Ga2AlB2As5 (space group Cm), +1% biaxial strain in the (010) plane / TPSS / calculated band-gap energy 0.49 eV
Rh8Au (space group I4/mmm), on the lattice of Rh8Ni / GGA-PBEsol / calculated band-gap energy 0.00 eV
barium dititanate (BaTi2O5) (space group Pnma), uniaxially strained by -0.8% along [010] / HSE / calculated band-gap energy 4.49 eV [measured: unstrained BaTi2O5 (C2): band gap 3.4 eV (single crystal, optical absorption edge)]
ZnSn3Cu2O6 (space group P4mm) / HSE / calculated band-gap energy 0.00 eV
ST12 silicon / r²SCAN / calculated band-gap energy 1.43 eV [measured: Si (phase not stated): band gap 1.12 eV (298 K, indirect, bulk)]
AlGaSTeSe (space group P1), biaxial ε∥ = -1.5%, (100) plane / HSE / calculated band-gap energy 2.86 eV
Sr3Ge2O7 (space group I4/mmm) / GGA-PBEsol / calculated band-gap energy 1.65 eV
ZrHf4Co (space group P4/mmm), -1.2% uniaxial strain along [001] / r²SCAN+SOC / calculated band-gap energy 0.00 eV
Al4Co2TaTi (space group Pmm2), biaxial ε∥ = +1.5%, (010) plane / vdW-DF3-opt2 / calculated band-gap energy 0.00 eV
HfW2N (space group P4/nmm), on the lattice of HfTa2N / HSE12s+SOC / calculated band-gap energy 0.00 eV
Al5NiCoTi4 (space group Pm), biaxial ε∥ = -3%, (010) plane / HSE / calculated band-gap energy 0.00 eV
Sr2SiGeH12 (space group R-3m), +1.2% biaxial strain in the (0001) plane / HSE / calculated band-gap energy 1.99 eV
K3Ag2AuAs2 (space group C2/m), -1.2% biaxial strain in the (001) plane / HSE / calculated band-gap energy 1.45 eV
NbNi3 (space group Pmmn), -1% uniaxial strain along [100] / HSE / calculated band-gap energy 0.00 eV
Al3PtNi2 (space group P3m1), biaxial ε∥ = +0.5%, (10-10) plane / HSE / calculated band-gap energy 0.00 eV
carbon dioxide (CO2) (space group P4_2/mnm), P = 4 GPa / HSE06+D3 / calculated band-gap energy 8.51 eV
Sn2Ge5Te7 (space group R-3m) / r²SCAN (remark: doubtful: the gap is so narrow that the bands may be crossed or inverted) / calculated band-gap energy 0.04 eV
Ni6TiAs (space group P4/mmm) / LAK / calculated band-gap energy 0.00 eV
ScMg4La3 (space group P4/mmm) / HSEsol / calculated band-gap energy 0.00 eV
Ag3Na2RbP2 (space group R-3m) / DD-r²SCANH / calculated band-gap energy 1.21 eV
Sn4ZnCu3La2 (space group P-4m2), ε_biax = +1.5% in the (001) plane, all other strains zero / r²SCAN / calculated band-gap energy 0.00 eV
InCu6Ge (space group P4/mmm) / HSE / calculated band-gap energy 0.00 eV
As2S2Se (space group R-3m) / HSE06+D3(BJ) / calculated band-gap energy 1.20 eV [measured: As2S2Se (amorphous): optical gap 1.79 eV (298 K, photon energy where absorption coefficient is about 8 cm-1, optical transmission)]
Ga6Sr4O12S (space group I-43m) / DD-r²SCANH / calculated band-gap energy 5.24 eV